Calculations on LaMn₂Ge₂ in I4/mmm, No. 139 (spins ferromagnetic) with DFT (PBEsol) yield a near-Fermi-level density of states (DOS, window half-width ≈ 0.4 eV) of 0.683 states/eV per atom, an electron spin polarization in an energy window around E_F of -22.86 % and a largest atomic spin magnetic moment of 1.956 Bohr magnetons. In experiments on LaMn2Ge2 (I4/mmm), the ordered moment is 3 μB (for Mn, 2 K, neutron diffraction). Calculations on ordered Ta₀.₂₅Nb₀.₇₅Co₂ in R3m, No. 160 (+3% biaxial strain in the (0001) plane, other dimensions held) with DFT (PBEsol) yield an average nearest-neighbor distance ⟨d_NN⟩ of 2.494 Å, a shortest center-to-vertex distance in the Nb coordination polyhedron of 2.722 Å and a maximum distance from Nb to its first-shell neighbors of 2.988 Å. With DFT (PBEsol), we obtain for YLuF₆ in P2/m, No. 10 a calculated E_gap of 6.94 eV. With DFT (PBE), we obtain for CaPd₂As₂ in I4/mmm, No. 139 (+1% biaxial strain in the (001) plane) a minimum optical phonon frequency ω_min at the Γ point (imaginary modes negative) of 10.52 cm⁻¹.